We ran DFT-PBEsol on tetragonal Pt$_2$Cu$_3$Al$_5$ (#123) (remark: doubtful: it includes the strain energy of another functional's geometry) and found that its ΔE$_f$ is -0.49 eV atom⁻¹.

We ran DFT-PBEsol on orthorhombic ordered MnSe$_{0.5}$Te$_{0.5}$ (#21) and found that its V/N is 25.6 Å³/atom.

We ran LAK on PbSi3CGe3 (Pmm2) and found that its average DOS within approximately ±0.2 eV of the Fermi level is 0.184 states/eV per atom.

We ran DFT-PBE on stishovite (silica) and found that its V/N is 8.0 Å³/atom. When SiO2 (P42/mnm) is measured, the volume is 7.76 Å³/atom (diffraction).

We ran DFT-PBE on orthorhombic CuIn$_5$S$_4$Se$_4$ (#35) (uniaxial [010] strain of -4.5%, laterally clamped) and found that its strain-induced change in total energy is 10.71 meV atom⁻¹ and its σ$_{uniaxial}$ (tensile > 0) is -2.796 GPa.

We ran DFT-PBE on rhombohedral ScGa$_2$AlO$_6$ (#146) (remark: doubtful: it includes the strain energy of another functional's geometry) and found that its ΔE$_f$ is -2.47 eV atom⁻¹.

When monoclinic Hf$_3$ZrS$_7$Se (#8) (uniaxial strain ε = -1.2% along [010]) is calculated with PET-OMat-S+D3(BJ) (machine-learned potential), the V/N is 21.8 Å³/atom.

We ran rev-vdW-DF2 on trigonal W$_3$MoSSe$_7$ (#156) ((0001)-plane biaxial strain: +2%) and found that its out-of-plane strain normal to (0001) is -0.895 %.

When tetragonal TiWO$_5$ (#107) (fixed SnWO$_5$ cell) is calculated with PW91 (remark: doubtful), the directional harmonic mean hole mass ⟨1/m$_h$*⟩⁻¹ is 1.568 m₀.

When tetragonal V$_3$Ni$_5$C$_2$ (#127) is calculated with DFT-PBE, the maximum local spin moment is 0.730 μ_B.

We ran PBE+D3(BJ) on a freestanding sheet of gallium selenide and found that its E$_{vac}$ − E$_{VBM}$ is 5.90 eV.

We ran DFT-PBEsol on trigonal GaAl$_5$P$_3$As$_3$ (#156) and found that its V/N is 21.6 Å³/atom.